Calculated properties

Within rev-vdW-DF2, a two-dimensional (2D) nanosheet of SnGeSSe (Pmc2₁) (1L) is found to have a formation energy of -0.26 eV/atom.

Within r2SCAN+SOC, Ga₁₃Ge₂ (R3̄m) (remark: doubtful) is found to have a density of states within about 0.4 eV of the Fermi level of 0.250 states/eV per atom.

Within PBE, the (001) face of RhSi (rhodium monosilicide) (P2₁/c) (d_slab = 10.2 Å) is found to have a work function of 4.60 eV.

the (010) Ti₃MoN₂ surface (Imm2) (d_slab = 4.1 Å) was studied in PBEsol, where its work function equals 3.33 eV.

Within PBEsol, ZnAg₃ (P6₃/mmc) is found to have a density of states within about 0.4 eV of the Fermi level of 0.271 states/eV per atom.

Within PBEsol, Mg₂BeB₂O₆ (Pnn2) is found to have a density of 3.141 g/cm³, a mean distance to the nearest neighbour of 1.537 Å, a lattice constant a of 4.468 Å, a lattice constant b of 5.185 Å, a lattice constant c of 7.997 Å and a mean distance from Mg to its 6 nearest neighbours of 2.072 Å.

rhombohedral chromic chloride was studied in rev-vdW-DF2, where its computed band gap equals 1.60 eV. When it is measured, the optical gap is 1.76 eV (single crystal, low-temperature absorbance).

The (101) face of CuO (copper monoxide) (P4₂/mmc) (d_slab = 5.1 Å) was studied in PBE, where its mean distance to the nearest neighbour equals 1.860 Å, its distance between the film's outermost nuclei equals 3.595 Å and its shortest distance between two atoms equals 1.834 Å.

Within MACE-MPA-0 (machine-learned potential), Be2MnCo (Fm-3m) is found to have a volume of 9.4 Å³/atom.

The (110) face of CuP₂ (copper diphosphide) (P2₁/c) (d_slab = 3.5 Å) was studied in PBEsol, where its computed band gap equals 0.35 eV. Experiment gives bulk CuP2 (P21/c) a band gap of 1.51 eV (optical absorption edge at room temperature).

Within HSE06, the (112̄0) Mg₂AsI surface (R3m) (d_slab = 6.6 Å) (remark: doubtful: the cell's symmetry or starting geometry may have kept it from a lower structure) is found to have an ionization energy of 5.33 eV.

Within PBEsol, lead on the scandium site in a sheet of ScSbTe₃ (on 1 of 4 sublattice sites) (remark: doubtful) is found to have a work function of 5.32 eV.

Within PET-OMat-S (machine-learned potential), Sn₂CGe (R3m) is found to have a shear modulus (Hill average) of 29.49 GPa, a Young's modulus (Hill average) of 76.30 GPa, an elastic constant C11 of 95.64 GPa, an elastic constant C12 of 42.08 GPa, an elastic constant C13 of 39.52 GPa and an elastic constant C33 of 124.3 GPa.

A neutral Se-on-Mg antisite in zinc-blende MgSe (F-43m) (32-atom cell) was studied in r²SCAN, where its computed widest gap near the Fermi level equals 1.774 eV and its computed gap between filled and empty levels equals 1.774 eV. Measurements on undoped MgSe (zinc blende, F-43m) find a band gap of 4.05 eV (300 K).

Antimony on the sulfur site in Mo₂STe₃ (P3m1) (on 1 of 4 sublattice sites) was studied in rev-vdW-DF2, where its substitution energy equals 1.70 eV.

Within PET-OMat-S (machine-learned potential), A15 triniobium aluminide (Pm3̄n) is found to have a longitudinal speed of sound in a polycrystal of 5.054 km/s, a transverse speed of sound in a polycrystal of 2.031 km/s and an elastic Debye temperature of 262.8 K. When it is measured, the longitudinal speed of sound is 5.76 km/s (polycrystal, 300 K) and the Debye temperature is 290 K.